Calculated properties

MoSSe₃Ti (P3m1)
functional: vdW-DF3-opt2
E_form: -0.94 eV per atom

ordered In₀.₈Ga₀.₂As (Imm2), -3% [100] uniaxial strain
functional: DFT-PBEsol
remark: without LO-TO splitting
ω_max(Γ): 247 cm⁻¹
lab value: unstrained In0.8Ga0.2As (alloy, F-43m): highest zone-centre phonon 250 cm⁻¹ (far-infrared reflectivity)

LaMg₂Zn₃ (P6/mmm)
functional: DFT-PBEsol
remark: without LO-TO splitting
ω_max(Γ): 296 cm⁻¹

ordered GaP₀.₈Sb₀.₂ (R3m), at 4.5 GPa
functional: DFT-HSE06
average volume per atom: 20.9 Å³ per atom

ordered Mg₀.₂Cd₀.₈Se (I4̄m2)
functional: DFT-PBEsol
electron band mass: 0.08 m_0

B₃N₄Ti (Pm)
functional: PET-MAD-S 1.6 (machine-learned potential)
lowest zone-center optical phonon frequency (negative if imaginary): 167.0 cm⁻¹

Al₂CuIr (Cmme)
functional: r²SCAN+rVV10
remark: doubtful: it includes the strain energy of another functional's geometry
E_form: -0.73 eV per atom

Hg₂MgTe₃ (I4̄m2)
functional: DFT-r2SCAN
average volume per atom: 34.9 Å³ per atom